{"formula": "Y2InGaSe6", "sg": "P-6m2", "xc": "HSE06", "calculated band-gap energy [eV]": 0.32}
{"formula": "Ga2TeS", "sg": "R-3m", "xc": "PBEsol", "mass per unit volume [g/cc]": 5.963, "average nearest-neighbor distance [angstrom]": 2.706, "unit-cell parameter a [angstrom]": 3.903, "cell length c [angstrom]": 18.94, "average distance from the Ga site to its 6 nearest neighbors [angstrom]": 2.755}
{"formula": "gallium(II) telluride", "sg": "R3m, No. 160", "xc": "PBE+D3(BJ)", "remark": "without LO-TO splitting", "highest-frequency Γ mode without LO–TO splitting [cm⁻¹]": 281, "observed": "GaTe (monoclinic layered, C2/m): highest zone-centre phonon 280 cm⁻¹ (300 K, Raman spectroscopy)"}
{"formula": "AlGaSc2O6", "sg": "P-6m2, No. 187", "case": "-3% (0001) biaxial strain", "xc": "HSE06", "calculated lowest direct band-gap energy E_dir [eV]": 5.461}
{"formula": "Cd4SSeTe2", "sg": "P3m1, No. 156", "case": "-0.75% (0001) biaxial strain", "xc": "r2SCAN", "E_strain [meV per atom]": 1.003, "avg. in-plane stress (+ = tension) [GPa]": -0.578}
{"formula": "Ni3Co3Mn2", "sg": "P4mm, No. 99", "xc": "SCAN", "remark": "doubtful: it includes the strain energy of another functional's geometry", "heat of formation [eV per atom]": -0.10}
{"formula": "indium(III) nitride", "case": "at 1.5 GPa", "xc": "PBEsol", "wavenumber of the lowest-lying optical phonon at the Brillouin zone centre (negative if imaginary) [cm⁻¹]": 83.00}
{"formula": "ordered ZnS0.5Se0.5", "sg": "P3m1, No. 156", "xc": "PBE+SOC", "calculated band-gap energy [eV]": 1.28}
{"formula": "AlY2LaO6", "sg": "Cm, No. 8", "xc": "PBE", "mass per unit volume [g/cc]": 5.173, "average nearest-neighbor distance [angstrom]": 2.071, "unit-cell parameter a [angstrom]": 13.49, "unit cell dimension b [angstrom]": 3.442, "cell length c [angstrom]": 6.646, "angle between the a and c axes of the conventional cell [°]": 113.8}
{"formula": "β-Ag2Te", "sg": "P21/c", "case": "+3% shear strain between [010] and [100]", "xc": "r2SCAN", "remark": "doubtful", "density of states within about 0.4 eV of the Fermi energy [states/eV per atom]": 0.040}
{"formula": "Pt4SSe3Te4", "sg": "P3m1", "xc": "LDA", "density of states within about 0.4 eV of the Fermi energy [states/eV per atom]": 0.349}
{"formula": "2H-copper gallium oxide", "sg": "P6_3/mmc, No. 194", "xc": "PET-OMat-S (machine-learned potential)", "cell volume per atom [Å³ per atom]": 11.4, "observed": "CuGaO2 (R-3m): volume 11.32 Å³/atom (diffraction)"}
{"formula": "Co2VTiSi2", "sg": "P2_1/m, No. 11", "case": "-1% (001) biaxial strain", "xc": "LDA", "largest Co–ligand distance in the first coordination shell [angstrom]": 2.286, "out-of-plane strain ε_⊥ for the (001) orientation [%]": 0.811}
{"formula": "silicon carbide", "sg": "P6_3/mmc, No. 194", "xc": "WC", "cell volume per atom [Å³ per atom]": 8.5, "observed": "SiC (R3m): volume 10.36 Å³/atom (diffraction)"}
{"formula": "Al2LuLaO6", "sg": "R32, No. 155", "xc": "PBEsol", "calculated lowest direct band-gap energy E_dir [eV]": 4.966}
{"formula": "KSbSe2", "sg": "P2/c", "case": "+1.5% uniaxial strain along [001]", "xc": "PBE", "hole eff. mass (directional harmonic avg.) [m0]": 1.435, "E_strain [meV per atom]": 0.658, "σ_uniaxial (tensile > 0) [GPa]": 0.426}
{"formula": "ordered Hf0.5Zr0.5O2", "sg": "Pc, No. 7", "xc": "PET-MAD-S 1.6 (machine-learned potential)", "cell volume per atom [Å³ per atom]": 11.3}
{"formula": "body-centered cubic potassium metal", "xc": "SevenNet-0 (machine-learned potential)", "modulus of rigidity (Hill average) [GPa]": 2.51, "VRH-averaged elastic modulus E [GPa]": 5.37, "stiffness matrix element C11 [GPa]": 2.30, "stiffness matrix element C12 [GPa]": 1.96, "stiffness matrix element C44 [GPa]": 7.58, "isotropic Poisson ratio (VRH)": 0.068, "observed": "shear modulus 1.3 GPa (bcc), Young's modulus 3.6 GPa (bcc), C11 3.7 GPa (cubic, single crystal, 295 K), C12 3.3 GPa (single crystal), C44 1.9 GPa (cubic, single crystal, 298 K, adiabatic), Poisson's ratio 0.352"}
{"formula": "θ-Ga2Cu", "case": "(001) in-plane biaxial strain of -2.25%, no out-of-plane cell relaxation", "xc": "PW91", "density of states within about 0.2 eV of the Fermi energy [states/eV per atom]": 0.248, "average band velocity magnitude at E_F [10⁵ m/s]": 10.99}
{"formula": "VIrSi2", "sg": "Pmc21", "case": "-2% biaxial strain in the (001) plane", "xc": "r2SCAN", "cell volume per atom [Å³ per atom]": 13.2}
{"formula": "Ti2VS2Se4", "sg": "P3m1", "xc": "PBE+D3(BJ)", "unit-cell parameter a [angstrom]": 3.391, "cell length c [angstrom]": 17.27, "mass per unit volume [g/cc]": 5.085, "average nearest-neighbor distance [angstrom]": 2.462, "d_min(Ti–first shell) [angstrom]": 2.397, "largest Ti–ligand distance in the first coordination shell [angstrom]": 2.546}
{"formula": "GeSi3", "sg": "P2/m", "xc": "r2SCAN", "cell volume per atom [Å³ per atom]": 20.7}
{"formula": "MnKP", "sg": "P4/nmm, No. 129", "case": "-3% (001) biaxial strain", "xc": "PBE", "remark": "not the ground state", "magnetization M [Bohr magnetons per atom]": 0.53}
{"formula": "berndtite (tin(IV) sulfide)", "sg": "P-3m1, No. 164", "case": "ε_[1-100] = +2%, uniaxial", "xc": "PBE+D3(BJ)", "remark": "without LO-TO splitting", "highest-frequency Γ mode without LO–TO splitting [cm⁻¹]": 329, "observed": "unstrained SnS2 (P-3m1): highest zone-centre phonon 339 cm⁻¹ (single crystal, room-temperature far-infrared reflectivity)"}